First-principles data

monoclinic Cu$_4$ZnAl(0 1 0) in C2/m, monoclinic, 5.2 Å film
functional: EV93
density of states N(E) averaged over approximately E$_F$ ± 0.2 eV: 0.318 states/eV per atom

tetragonal Ag$_8$Sn(0 0 1) in I4/mmm, tetragonal, 8.1 Å film
functional: LDA
remark: doubtful
density of states N(E) averaged over approximately E$_F$ ± 0.2 eV: 0.236 states/eV per atom

TbTiSi in P4/nmm
functional: GGA-PBEsol
density of states N(E) averaged over approximately E$_F$ ± 0.2 eV: 3.056 states/eV per atom
degree of spin polarisation around E$_F$: -67.82 %
maximum local spin moment: 6.074 μB
measured: ordered moment 8.5 μB (for Tb, 2 K, neutron powder diffraction)

hexagonal ZrNi$_2$Sn(10$\bar{1}$0) in P6$_3$/mmc, hexagonal, 3.7 Å film
functional: r2SCAN+rVV10
density of states N(E) averaged over approximately E$_F$ ± 0.2 eV: 0.707 states/eV per atom

WPd4Au in Pmmm, (110) surface, 6.8 Å film
functional: r2SCAN+D3(BJ)-ATM+SOC
density of states N(E) averaged over approximately E$_F$ ± 0.2 eV: 0.587 states/eV per atom

rhombohedral Y$_2$Ni$_2$Se(10$\bar{1}$1) in R$\bar{3}$m, rhombohedral, 13.4 Å film
functional: HISS
density of states N(E) averaged over approximately E$_F$ ± 0.2 eV: 0.365 states/eV per atom
degree of spin polarisation around E$_F$: -12.55 %
maximum local spin moment: 0.857 μB

tetragonal LaCuAlSi$_2$ in I$\bar{4}$m2, tetragonal
functional: HSEsol
density of states N(E) averaged over approximately E$_F$ ± 0.2 eV: 0.338 states/eV per atom

Sr2Ga3 in Cmcm
functional: r²SCAN
density of states N(E) averaged over approximately E$_F$ ± 0.2 eV: 0.499 states/eV per atom

β-MoNi$_4$(1 0 1), 11.9 Å film
functional: HSE
density of states N(E) averaged over approximately E$_F$ ± 0.2 eV: 0.534 states/eV per atom

Fe2PdNi6, (001) film, about 7 Å thick (on the ordered crystal's own axes), with Mn for the outermost Ni
functional: LDA
density of states N(E) averaged over approximately E$_F$ ± 0.2 eV: 0.786 states/eV per atom
degree of spin polarisation around E$_F$: -46.30 %
maximum local spin moment: 4.023 μB

Ta8Ni in I4/mmm, (110) surface, 6.7 Å film
functional: r²SCAN
density of states N(E) averaged over approximately E$_F$ ± 0.2 eV: 1.238 states/eV per atom

tetragonal Sr$_2$MgIn$_2$(1 0 0) in P4/mbm, tetragonal, 7.9 Å film
functional: r2SCAN+D3(BJ)
density of states N(E) averaged over approximately E$_F$ ± 0.2 eV: 0.727 states/eV per atom

cubic BaZn in Pm$\bar{3}$m, cubic
functional: GGA-PBEsol
density of states N(E) averaged over approximately E$_F$ ± 0.2 eV: 0.737 states/eV per atom
Fermi velocity averaged over the Fermi surface: 6.332 10⁵ m/s

rhombohedral CaScSe$_2$(10$\bar{1}$0) in R$\bar{3}$m, rhombohedral, 5.7 Å film
functional: SOGGA
density of states N(E) averaged over approximately E$_F$ ± 0.2 eV: 0.869 states/eV per atom

PtPdNi2 in R3m, (11-20) surface, 4.0 Å film
functional: GGA-PBEsol
density of states N(E) averaged over approximately E$_F$ ± 0.2 eV: 1.645 states/eV per atom
degree of spin polarisation around E$_F$: -70.06 %
maximum local spin moment: 0.926 μB

ScPdSi, (11-20) film, about 11 Å thick (on the ordered crystal's own axes), with Au for the outermost Pd
functional: GGA-PBEsol
density of states N(E) averaged over approximately E$_F$ ± 0.2 eV: 0.642 states/eV per atom